Calculated properties

1. KScO₂ (space group R-3m, #166): LDA (remark: without LO-TO splitting) ω_max(Γ) 540 cm^-1
2. rammelsbergite (NiAs₂), under uniaxial strain of +2.4% in the [010] direction: PBEsol (remark: without LO-TO splitting) ω_max(Γ) 279 cm^-1
3. PbGeSTe (space group Pmm2, #25): PET-OMAD-S (machine-learned potential) (remark: without LO-TO splitting) ω_max(Γ) 143 cm^-1
4. BeBr₂ (space group P3₁21, #152): SevenNet-l3i5 (machine-learned potential) (remark: without LO-TO splitting) ω_max(Γ) 558 cm^-1 [observed: BeBr2 (Ibam): highest zone-centre phonon 585 cm⁻¹ (powder, Raman spectroscopy)]
5. ordered In₀.₅Ga₀.₅Sb (space group P3m1, #156): PBEsol (remark: without LO-TO splitting) ω_max(Γ) 204 cm^-1
6. WSSe, atomically thin sheet, biaxially strained in plane by -0.75%: Stillinger-Weber (force field) (remark: without LO-TO splitting) ω_max(Γ) 482 cm^-1
7. hcp Zn (space group P63/mmc), -1% uniaxial strain along [0001]: PET-OMat-S (machine-learned potential) (remark: doubtful: it relaxed to a cell whose proportions differ from the given one's by over 8%; without LO-TO splitting) ω_max(Γ) 174 cm^-1 [observed: unstrained Zn (hcp, P63/mmc): highest zone-centre phonon 4.57 THz (80 K, Γ3+ mode)]
8. ordered Bi₂Se₁.₅Te₁.₅ (space group P2/m, #10): PET-OMAD-S+D3(BJ) (machine-learned potential) (remark: without LO-TO splitting) ω_max(Γ) 165 cm^-1 [observed: Bi2Se1.5Te1.5 (alloy, rhombohedral tetradymite, mixed Se/Te outer layers, R-3m): highest zone-centre phonon 160.6 cm⁻¹ (Raman spectroscopy)]
9. Mg3ZnO4 (space group Pm-3m), +3.6% shear strain between [001] and [110]: PBE+D3(BJ) (remark: without LO-TO splitting) ω_max(Γ) 526 cm^-1
10. cadmoselite (CdSe), +1% strain along [0001], no Poisson relaxation: Stillinger-Weber (force field) (remark: without LO-TO splitting) ω_max(Γ) 258 cm^-1
11. MgY6Ag (space group P-6m2): SevenNet-l3i5 (machine-learned potential) (remark: without LO-TO splitting) ω_max(Γ) 151 cm^-1
12. rock-salt HfC, (001) in-plane biaxial strain of -0.5%: SevenNet-0 (machine-learned potential) (remark: without LO-TO splitting) ω_max(Γ) 378 cm^-1
13. graphite (C) (space group P6₃/mmc, #194), (0001) in-plane biaxial strain of +1%: r²SCAN+rVV10 (remark: without LO-TO splitting) ω_max(Γ) 1544 cm^-1 [observed: unstrained C (graphite, P63/mmc): highest zone-centre phonon 1588 cm⁻¹ (E1u infrared-active mode, infrared spectroscopy)]
14. LaPt₂GeAs (space group Pmm2, #25): PET-MAD-S 1.6 (machine-learned potential) (remark: without LO-TO splitting) ω_max(Γ) 217 cm^-1
15. ordered Mg₀.₈₇₅Zn₀.₁₂₅O (space group P2/m, #10), (010) in-plane biaxial strain of +3%: PBE (remark: without LO-TO splitting) ω_max(Γ) 613 cm^-1
16. Mn₆PtAl₂ (space group P-62m, #189): PET-OMat-S (machine-learned potential) (remark: without LO-TO splitting) ω_max(Γ) 344 cm^-1
17. CdHgSSe (space group R3m, #160): Stillinger-Weber (force field) (remark: without LO-TO splitting) ω_max(Γ) 357 cm^-1
18. Mn3RhN (space group Pm-3m): r2SCAN (remark: without LO-TO splitting) ω_max(Γ) 583 cm^-1
19. delta-HfN: LDA (remark: without LO-TO splitting) ω_max(Γ) 518 cm^-1
20. Ag₄Rh₂HgSi (space group R3m, #160): PET-OMAD-S (machine-learned potential) (remark: without LO-TO splitting) ω_max(Γ) 340 cm^-1
21. Sr₂HfPbO₆ (space group Fm-3m, #225): r²SCAN+rVV10 (remark: without LO-TO splitting) ω_max(Γ) 830 cm^-1
22. InGaAs2 (space group R3m), on the lattice of InGaP2: PET-MAD-S 1.6 (machine-learned potential) (remark: without LO-TO splitting) ω_max(Γ) 283 cm^-1
23. rock-salt CaO (space group Fm-3m, #225), (001) in-plane biaxial strain of +1%: PBE (remark: without LO-TO splitting) ω_max(Γ) 274 cm^-1 [observed: unstrained CaO (Fm-3m): highest zone-centre phonon 295 cm⁻¹ (infrared dielectric response)]
24. ordered Cd₀.₇₅Zn₀.₂₅Se (space group P-43m, #215): PET-OMat-S (machine-learned potential) (remark: without LO-TO splitting) ω_max(Γ) 178 cm^-1